Crystal, Symmetry, Case, Functional, Remark, Result, experimental value
La2AuCu, No. 6, -, AM05, doubtful: it includes the strain energy of another functional's geometry, E_f -0.38 eV atom⁻¹, -
Ga2Al3Sb5, No. 160, -, r2SCAN, -, E_f -0.25 eV atom⁻¹, -
PdInAgCu, No. 99, -, PBEsol, -, in-plane ρ0 × λ (⊥ c) 8.573 10⁻¹⁶ Ω m²; ρ0λ along c 10.28 10⁻¹⁶ Ω m², -
AlGa3Te6, P1, -, LMBJ, -, computed energy band gap 0.74 eV, -
SrAlSi, P4/nmm, on the lattice of CaAlSi, r2SCAN, -, resistivity ρ at 300 K 33.6 μΩ-cm, -
Ge7Si, No. 160, -, GFN1-xTB (tight binding), -, V/N 24.1 Å³/atom, -
Ga2Se2Te, I41md, -2% uniaxial strain along [001], r2SCAN, -, average transverse strain 0.341 %, -
Ti2N, No. 194, -, SevenNet-0 (machine-learned potential), -, V/N 11.9 Å³/atom, Ti2N (I41/amd): volume = 12.58 Å³/atom (diffraction)
In4AlSb3P2, No. 8, "+1% biaxial strain in the (001) plane, other dimensions held", PBEsol, without LO-TO splitting, highest phonon wavenumber at q = 0 (without LO–TO splitting) 392 1/cm, -
Nb2Pt, I4/mcm, "+1.6% biaxial strain in the (001) plane, other dimensions held", r2SCAN, -, "near-Fermi-level density of states (DOS, window half-width ≈ 0.2 eV) 0.865 states/eV per atom; E_strain 14.15 meV per atom; average in-plane normal stress (+ tensile, − compressive) 7.757 GPa", -
Zr2Ru3Sn, No. 164, -, PBEsol, -, elastic stiffness c44 104.8 GPa; VRH Poisson's ratio 0.290; longitudinal sound speed in the polycrystalline material 5.824 km/s; S-wave velocity of the polycrystalline material 3.167 km/s; Debye temperature (elastic) 412.8 K, -
Ru2W3C2N3, P-6m2, -, MACE-MPA-0 (machine-learned potential), -, V/N 9.9 Å³/atom, -